Computed values

DFT-PBEsol gives a sheet of InCl3 (cell parameters taken from InBr3) an ionization potential of 8.24 eV. hybrid DFT (HSE06) gives YSc2In2N5 (I4/mmm, no. 139) (remark: doubtful: it includes the strain energy of another functional's geometry) an energy relative to the I4mm order of -10.38 meV/atom. MACE-MPA-0 (machine-learned potential) gives AgGaHf2O6 (P4/mmm, no. 123) (remark: without LO-TO splitting) a highest zone-center phonon of 753 cm-1. DFT-PBE predicts that PbSi2 (C2/m, no. 12) has a volume of 26.5 Å³/atom. PET-MAD-S 1.6 (machine-learned potential) predicts that K6MgTe4 (P6_3mc, no. 186) has a volume of 40.2 Å³/atom. DFT-PBE gives ordered BaZr0.5Ti0.5O3 (P4/mmm, no. 123) (-1% uniaxial strain parallel to [001]) a calculated band gap of 2.24 eV. Experiment gives unstrained BaZr0.5Ti0.5O3 (alloy, Pm-3m) a band gap of 3.3 eV (diffuse reflectance). DFT (LDA) predicts that Pt4Au3 (R3m, no. 160) (+3% uniaxial strain parallel to [0001]) has a lattice constant a of 2.760 Å, a lattice constant c of 50.08 Å, a density of 20.67 g/cm³, a mean distance to the nearest neighbour of 2.760 Å, a shortest distance from Pt to its first shell of neighbours of 2.760 Å and a longest distance from Pt to its first shell of neighbours of 2.890 Å. DFT-PBEsol predicts that a sheet of ScNbSe6 has a formation energy of -0.85 eV/atom. mBJ gives ordered Sc0.6Ga0.2Al0.2N (I4mm, no. 107) an electron effective mass of 0.38 m_e. DFT-PBE gives ZrTa3N4 (R-3m) (at 2 GPa) a lattice constant a of 3.148 Å, a lattice constant c of 30.74 Å, a density of 13.03 g/cm³ and a mean distance to the nearest neighbour of 2.206 Å. GFN1-xTB (tight binding) predicts that ordered In0.5Al0.5P0.5As0.5 (P3m1, no. 156) (+1% (0001) biaxial strain) has a volume of 24.1 Å³/atom. DFT-PBE gives C11b MoSi2 (+0.75% (110) biaxial strain) a density of states within about 0.2 eV of the Fermi level of 0.090 states/eV per atom, an energy relative to the unstrained cell of 2.359 meV/atom and a mean in-plane stress, positive in tension of 3.774 GPa. DFT-PBEsol gives ordered Cd0.25Zn0.75Se (P-43m, no. 215) (-0.8% (001) biaxial strain) a density of 5.486 g/cm³, a mean distance to the nearest neighbour of 2.468 Å, a shortest distance from Cd to its first shell of neighbours of 2.599 Å, a longest distance from Cd to its first shell of neighbours of 2.599 Å and a strain normal to the (001) plane of 1.019 %. PET-OMat-S (machine-learned potential) predicts that ordered InAs0.5Sb0.5 (P3m1, no. 156) (-3% uniaxial strain parallel to [0001]) has an energy relative to the unstrained cell of 7.250 meV/atom and a uniaxial stress, positive in tension of -2.293 GPa. GFN1-xTB (tight binding) predicts that ordered Sn0.2Si0.8C (Imm2, no. 44) (biaxially strained by +1% in the (001) plane, cell otherwise fixed) (remark: doubtful) has an electron effective mass of 0.46 m_e. r2SCAN+rVV10 predicts that a sheet of GeSe (isotropic in-plane strain of +1.5%) has a hole mass (harmonic mean over directions) of 0.228 m_e. DFT-PBEsol gives Pb2ZrSnO6 (P4mm, no. 99) (+0.5% (110) biaxial strain) an electron effective mass of 0.38 m_e. DFT-PBEsol gives SrLa2SnO6 (P2_1/c, no. 14) (at 6 gigapascals) a volume of 14.6 Å³/atom. DFT (r2SCAN) predicts that LuAg2 (I4/mmm, no. 139) has a density of states within about 0.2 eV of the Fermi level of 0.349 states/eV per atom and a mean Fermi velocity of 6.740 10⁵ m/s. DFT (LDA) predicts that a sheet of InScSTe2 (isotropic in-plane strain of -1%) has an energy relative to the unstrained cell of 2.135 meV/atom and a mean in-plane stress, positive in tension of -1.155 N/m. DFT-PBEsol predicts that Pb3ZrNb2O9 (Cm) has a formation energy of -2.20 eV/atom. PBE+D3(BJ) predicts that a sheet of BiSbTe3 (-3% biaxial strain in its plane) (remark: doubtful) has an electron effective mass of 0.12 m_e. SevenNet-0 (machine-learned potential) predicts that cubic perovskite KSnI3 has a volume of 48.2 Å³/atom. MACE-MPA-0 (machine-learned potential) predicts that Ca3GeO (Pm-3m, no. 221) (cell parameters taken from Ca3PbO) has a lowest optical phonon at the zone centre (negative if imaginary) of 92.67 cm⁻¹. DFT-PBE predicts that ZrHf3Si4 (Pm) (+1.2% biaxial strain in the (001) plane) has a density of states within about 0.2 eV of the Fermi level of 0.233 states/eV per atom, an energy relative to the unstrained cell of 4.140 meV/atom and a mean in-plane stress, positive in tension of 3.177 GPa. DFT (r2SCAN) gives MnCr2O4 (F-43m) (+2% biaxial strain in the (001) plane) a magnetic moment of 0.86 μB/atom. In the lab, unstrained MnCr2O4 (spinel, Fd-3m) shows a saturation moment per atom of 0.171 μB (4 K). DFT-PBEsol gives Co2Pt3Ni (C2/m, no. 12) (-0.5% (001) biaxial strain) a density of states within about 0.2 eV of the Fermi level of 1.086 states/eV per atom, a spin polarisation near the Fermi level of -63.54 %, a largest spin moment on one atom of 1.860 μB, an energy relative to the unstrained cell of 0.787 meV/atom and a mean in-plane stress, positive in tension of -1.946 GPa. SevenNet-l3i5 (machine-learned potential) predicts that NiSnO3 (R-3, no. 148) has a volume of 11.6 Å³/atom. DFT-PBE predicts that CsSb2Se6 (Fd-3m, no. 227) (at 1.5 gigapascals) has a volume of 33.3 Å³/atom. PET-OMAD-S (machine-learned potential) predicts that Mg2Cd4Se3Te3 (P3m1, no. 156) (at 1.5 gigapascals) has a volume of 29.6 Å³/atom. MACE-MPA-0+D3(BJ) (machine-learned potential) gives H2Mg2SiO5 (Imm2, no. 44) (-1% (001) biaxial strain) an energy relative to the unstrained cell of 1.071 meV/atom and a mean in-plane stress, positive in tension of -1.481 GPa. DFT-PBEsol predicts that Al4NPAs2 (P-42m, no. 111) (remark: doubtful) has a density of states within about 0.2 eV of the Fermi level of 0.033 states/eV per atom.